trigonal Cs2LiMnH6 (P-3m1) / DFT-HSE06 (remark: doubtful) / computed widest gap in the density of states around EF 2.667 eV
orthorhombic Na4Ag2PSb (Amm2), Na_{Ag} (q = 0), supercell size: 32 atoms / DFT-HSE06 / computed widest gap in the density of states around EF 0.938 eV / computed occupied-unoccupied gap 0.938 eV
orthorhombic RbLiCl2 (Cmcm), v_{Li} (q = 0), supercell size: 48 atoms / r2SCAN+D3(BJ) / computed widest gap in the density of states around EF 5.162 eV / computed occupied-unoccupied gap 0.571 eV
Ga2Al3N5 (Imm2) / DD-RSH-CAM / computed widest gap in the density of states around EF 5.107 eV / computed occupied-unoccupied gap 5.107 eV; vs measured: Al0.6Ga0.4N (alloy, wurtzite, P63mc): band gap = 4.72 eV (film, 295 K, optical transmission)
tetragonal Cs2SeF4Cl2 (I4/m) / PBE0 / computed widest gap in the density of states around EF 4.685 eV / computed occupied-unoccupied gap 4.685 eV
trigonal Li2H6PtO6 (P-3), Cd_{Li}, sublattice concentration 1/6 / HSE06+D3(BJ) / computed widest gap in the density of states around EF 3.242 eV / computed occupied-unoccupied gap 0.000 eV / net magnetic moment of the simulation cell (spin only) 0.998 μ_B / maximum local spin moment 0.216 μ_B
hexagonal InGaO3 (P63/mmc) / DFT-HSE06 / computed widest gap in the density of states around EF 3.248 eV / computed occupied-unoccupied gap 3.248 eV; vs measured: InGaO3 (β-Ga2O3 type, C2/m): band gap = 3.3 eV (approximate)
orthorhombic Y2Sc3InN6 (Pmm2), Sc_{i} (q = 0), supercell size: 24 atoms / TPSS / computed widest gap in the density of states around EF 0.270 eV / computed occupied-unoccupied gap 0.000 eV
tetragonal Cd2Hg3Zn3S8 (P-4), Sb_{Cd} (site 1 of 2), sublattice concentration 1/4 / DFT-HSE06 / computed widest gap in the density of states around EF 1.181 eV / computed occupied-unoccupied gap 0.000 eV
monoclinic HfPt4S4Se6 (Cm), Te_{Se} (site 3 of 6), sublattice concentration 1/12 / HISS+SOC / computed widest gap in the density of states around EF 1.093 eV / computed occupied-unoccupied gap 1.093 eV
rhombohedral Ba3NiO4 (R-3c) / PBE0 / computed widest gap in the density of states around EF 4.319 eV / computed occupied-unoccupied gap 4.319 eV / maximum local spin moment 1.510 μ_B
triclinic Cd4Sn5GeO16 (P-1), Ge_{i} (q = 0), supercell size: 26 atoms / RS-DDH / computed widest gap in the density of states around EF 2.156 eV / computed occupied-unoccupied gap 2.156 eV
orthorhombic Ga3Al2As3Sb2 (Imm2), v_{Al} (q = 0) (next to 2 As and 2 Sb), supercell size: 30 atoms / DFT-HSE06 / computed widest gap in the density of states around EF 0.290 eV / computed occupied-unoccupied gap 0.000 eV
trigonal Li2BaCaP2 (P-3m1), Ar_{i} (q = 0), supercell size: 54 atoms / DD-r2SCANH / computed widest gap in the density of states around EF 1.664 eV / computed occupied-unoccupied gap 1.664 eV
SrUSe2O8 (P-1), neutral O vacancy (site 3 of 8), 24-atom cell / DSH (remark: doubtful) / computed widest gap in the density of states around EF 3.986 eV
monoclinic Ba2BiTaO6 / B3LYP / computed widest gap in the density of states around EF 4.065 eV / computed occupied-unoccupied gap 4.065 eV; vs measured: Ba2BiTaO6 (R-3): band gap = 3.2 eV (film, 40 nm, optical absorption)